Simulation summary

| compound | space group | functional | result | measured |
|---|---|---|---|---|
| 1T-platinum disulfide | #164 | rVV10 | C33 34.63 GPa; C44 27.78 GPa; Poisson's ratio (Hill) 0.225 | - |
| Hg4ZnS5 | #119 | r2SCAN | C33 77.90 GPa; C44 24.74 GPa; Poisson's ratio (Hill) 0.373; longitudinal acoustic velocity (polycrystalline average) 3.502 km s⁻¹; vt (polycrystal) 1.577 km s⁻¹; Debye temperature from elastic constants 182.0 K | - |
| YGaN2 | P3m1 | LDA | C33 187.8 GPa; C44 31.55 GPa; Poisson's ratio (Hill) 0.370; longitudinal acoustic velocity (polycrystalline average) 5.925 km s⁻¹; vt (polycrystal) 2.687 km s⁻¹; Debye temperature from elastic constants 371.6 K | - |
| InGaAl2P4 | P3m1 | LDA | C33 175.1 GPa; C44 34.48 GPa | - |
| hexagonal boron nitride | - | LDA | C33 53.91 GPa; C44 6.75 GPa; Poisson's ratio (Hill) 0.234 | C33 27 GPa (hexagonal layered, inelastic x-ray scattering), C44 6.2 GPa (hexagonal, Raman spectroscopy), Poisson's ratio 0.23 (hexagonal) |
| aluminum nitride | - | r2SCAN | C33 384.7 GPa; C44 123.1 GPa; Poisson's ratio (Hill) 0.239; estimated Vickers hardness (empirical correlation) 20.05 GPa; longitudinal acoustic velocity (polycrystalline average) 10.88 km s⁻¹; vt (polycrystal) 6.371 km s⁻¹ | C33 389 GPa, C44 118 GPa, Poisson's ratio 0.24 (ceramic, 298 K, hot-pressed), Vickers hardness 12 GPa (ceramic, hot-pressed), longitudinal speed of sound 11 km/s, transverse speed of sound 6.27 km/s (typical polycrystalline ceramic, density 3.23 g/cm3) |
| GaIn2P3 | #156 | PBEsol | C33 140.8 GPa; C44 32.27 GPa; Poisson's ratio (Hill) 0.279; estimated Vickers hardness (empirical correlation) 5.522 GPa; longitudinal acoustic velocity (polycrystalline average) 5.095 km s⁻¹; vt (polycrystal) 2.820 km s⁻¹ | - |
| ZnCdSe2 | #160 | PBEsol | C33 102.5 GPa; C44 17.65 GPa; Poisson's ratio (Hill) 0.342; longitudinal acoustic velocity (polycrystalline average) 3.900 km s⁻¹; vt (polycrystal) 1.913 km s⁻¹; Debye temperature from elastic constants 218.1 K | - |